DFT results

Calculations on ordered Sr0.25Ca0.75Au (P3m1) with PET-OMat-S (machine-learned potential) yield a volume of 30.8 Å³ per atom. Calculations on MoRh6Sn (P4/mmm) ((001) biaxial strain, ε = -1%) with GGA-PBEsol yield a volume of 14.3 Å³ per atom. With PET-OMat-S (machine-learned potential), we obtain for Ge3Se2Sn2Te3 (R-3m) a volume of 27.4 Å³ per atom. Calculations on C26H16S2 (P2/c) with r2SCAN+D3(BJ) yield a volume of 10.2 Å³ per atom. As measured, it has a volume of 10.57 Å³/atom (173 K, diffraction). Calculations on SnFBr (C2/m) with optB88-vdW yield a volume of 26.8 Å³ per atom. With GGA-PBEsol, we obtain for Br3Cd3Sb (Pm-3m) ((111) biaxial strain, ε = -2.4%) a volume of 27.0 Å³ per atom. Calculations on Hf2Sn3Te10 (P-3m1) with r2SCAN+D3(BJ) yield a volume of 32.1 Å³ per atom. Calculations on CGe5Si4 (Imm2) ((001) biaxial strain, ε = -0.5%) with GFN1-xTB (tight binding) yield a volume of 20.1 Å³ per atom. With LDA, we obtain for CIr2Ni4Sn2 (P4/mmm) a volume of 12.5 Å³ per atom. With Stillinger-Weber (force field), we obtain for ordered Hg0.5Zn0.5Se (Cm) (uniaxial strain ∥ [11-20]: +0.75%) a volume of 25.3 Å³ per atom. With GGA-PBEsol, we obtain for 2H delafossite cuprous chromite ((0001) biaxial strain, ε = +1.5%) a volume of 11.0 Å³ per atom. Experimentally, unstrained CuCrO2 (P63/mmc) has a volume of 10.92 Å³/atom (diffraction). Calculations on C3Te2 (Cmce) (at a pressure of 8 GPa) with rev-vdW-DF2 yield a volume of 15.7 Å³ per atom. With SCAN+rVV10, we obtain for BIn3N3Sb (P3m1) a volume of 16.4 Å³ per atom. With r²SCAN, we obtain for Pb3PdSr (I4mm) a volume of 29.2 Å³ per atom. With MS-PBEl, we obtain for SrCd3Au4 (P3m1) a volume of 23.0 Å³ per atom. Calculations on TiIr2Ge (Fm-3m) with r²SCAN yield a volume of 14.7 Å³ per atom. With r²SCAN, we obtain for tetragonal dimolybdenum nitride a volume of 12.0 Å³ per atom. Experiment gives it a volume of 11.76 Å³/atom (diffraction). With r²SCAN, we obtain for Ba2CdO6U (Fm-3m) a volume of 16.2 Å³ per atom. Calculations on Ge2Sc2Te7 (C2/m) with r²SCAN yield a volume of 35.0 Å³ per atom. Calculations on Ir5W (Amm2) ((100) biaxial strain, ε = +1.2%) with r²SCAN yield a volume of 14.7 Å³ per atom. With MACE-MPA-0 (machine-learned potential), we obtain for BaBi2In2O7 (R32) a volume of 22.1 Å³ per atom. With EAM (force field), we obtain for FePt3Ni12 (P4/mmm) (at 4 GPa) a volume of 11.1 Å³ per atom. Calculations on Nb2Mo5 (I4/mmm) (-0.8% uniaxial strain along [110]) with GGA-PBEsol yield a volume of 15.8 Å³ per atom. Calculations on Sn3ZnN2 (P63/mmc) with r²SCAN yield a volume of 16.7 Å³ per atom. Calculations on InGa3P4 (P3m1) with r2SCAN+rVV10 yield a volume of 21.4 Å³ per atom. Calculations on Cu2ZnCdGa2S6 (P1) (+2.4% biaxial strain in the (001) plane) with PET-OMAD-S (machine-learned potential) yield a volume of 20.0 Å³ per atom. With GGA-PBEsol, we obtain for AgAuLa6O12 (C2/m) ((001) biaxial strain, ε = -3%) a volume of 14.7 Å³ per atom. Calculations on CuMn2Rh5 (I4/mmm) with GGA-PBEsol (remark: not the ground state) yield a volume of 13.0 Å³ per atom. Calculations on Hg2Mg2Te5Zn (I-4m2) ((001) biaxial strain, ε = -1%) with OFR2 yield a volume of 32.4 Å³ per atom. Calculations on Al3AsIn2P4 (R3m) ((0001) biaxial strain, ε = +1.6%) with HSE yield a volume of 23.5 Å³ per atom. With GGA-PBEsol, we obtain for AuS3SnY (Cmcm) a volume of 23.4 Å³ per atom. Calculations on AgPd2Sb (P4/mmm) with MS0 yield a volume of 16.7 Å³ per atom.